DFT results

bct indium metal / PET-OMat-S (machine-learned potential) / atomic volume 27.5 Å³/atom [measured: volume 26.02 Å³/atom (diffraction)]
delafossite AgInO2 (space group R-3m) / PET-OMat-S (machine-learned potential) / atomic volume 15.4 Å³/atom [measured: volume 14.63 Å³/atom (diffraction)]
WNb2VO8 (space group Pmmm) / MACE-MPA-0 (machine-learned potential) (remark: doubtful: it relaxed to a cell whose proportions differ from the given one's by over 8%) / atomic volume 12.1 Å³/atom
PtPdTe4 (space group P2_1/c) / r²SCAN / atomic volume 24.7 Å³/atom
B2PN (space group P4/mmm) / DFT-LDA / atomic volume 7.9 Å³/atom
ordered Mg0.25Zn0.75S0.75Se0.25 (space group Pm) / PET-OMat-S (machine-learned potential) / atomic volume 21.7 Å³/atom
Zn2CdS3 (space group Cmc2_1) / GGA-PBE / atomic volume 22.0 Å³/atom
ordered Sn0.75Si0.25C (space group P3m1) / PET-OMat-S (machine-learned potential) / atomic volume 15.0 Å³/atom
Cs2SiP2 (space group Ibam) / MACE-MPA-0 (machine-learned potential) / atomic volume 32.9 Å³/atom [measured: volume 32.66 Å³/atom (diffraction)]
SnGe5C6 (space group P31m) / DFT-LDA / atomic volume 12.3 Å³/atom
Ga4ScAlAs6 (space group Cm) / GGA-PBE / atomic volume 24.6 Å³/atom
CaCdSn2O6 (space group R3) / GGA-PBE / atomic volume 13.8 Å³/atom
ZrPbH3 (space group Cmcm) / GGA-PBE / atomic volume 13.0 Å³/atom
BaSrTiO4 (space group I4mm) / SevenNet-l3i5 (machine-learned potential) / atomic volume 14.9 Å³/atom
NaLiGe2Si2N6 (space group Cm) / DFT-LDA / atomic volume 10.9 Å³/atom
In2Si2O7 (space group C2/m) / DFT-LDA / atomic volume 11.6 Å³/atom [measured: volume 11.89 Å³/atom (300 K, diffraction)]
cotunnite-type calcium dihydride (space group Pnma) / GGA-PBEsol / atomic volume 11.4 Å³/atom [measured: volume 12.23 Å³/atom (293 K, diffraction)]
TiMoN2 (space group P-3m1) / DFT-LDA / atomic volume 9.4 Å³/atom
ordered CoSi0.5Ge0.5 (space group P2_1) / r²SCAN / atomic volume 11.3 Å³/atom
KNa2CoF6 (space group Fm-3m) / SevenNet-0 (machine-learned potential) / atomic volume 16.1 Å³/atom
GaS (space group R-3m) / PBE+D3(BJ) / atomic volume 21.8 Å³/atom [measured: GaS (P63/mmc): volume 21.57 Å³/atom (diffraction)]
Si7C (space group P-43m) / DFT-LDA / atomic volume 16.7 Å³/atom
ordered Sn0.25Si0.25Ge0.5 (space group P-4m2) / DFT-LDA / atomic volume 23.7 Å³/atom
hexagonal lithium zinc antimonide (space group P6_3mc) / GGA-PBE / atomic volume 20.8 Å³/atom
Ca12BiP2Sb3O3 (space group Fmm2) / SevenNet-0+D3(BJ) (machine-learned potential) / atomic volume 23.9 Å³/atom
tantalum digermanide (space group P6_222) / CHGNet 0.3.0 (machine-learned potential) / atomic volume 16.4 Å³/atom [measured: volume 15.79 Å³/atom (diffraction)]
ε-Cu3Sn (space group Pmmn) / PET-MAD-S 1.6 (machine-learned potential) / atomic volume 14.0 Å³/atom [measured: volume 14.05 Å³/atom (diffraction)]
NiAs-type VP (space group P63/mmc) / DFT-LDA / atomic volume 12.7 Å³/atom [measured: volume 13.62 Å³/atom (diffraction)]
Mg2GeSe4 (space group C2) / PET-OMat-S (machine-learned potential) / atomic volume 27.0 Å³/atom
zircon erbium vanadate / GGA-PBE / atomic volume 13.5 Å³/atom [measured: volume 13.17 Å³/atom (diffraction)]
ordered Al0.25In0.5Ga0.25P0.75As0.25 (space group Cm) / GGA-PBE / atomic volume 24.1 Å³/atom
TaTi3 (space group Fm-3m) / PET-OMat-S (machine-learned potential) / atomic volume 17.3 Å³/atom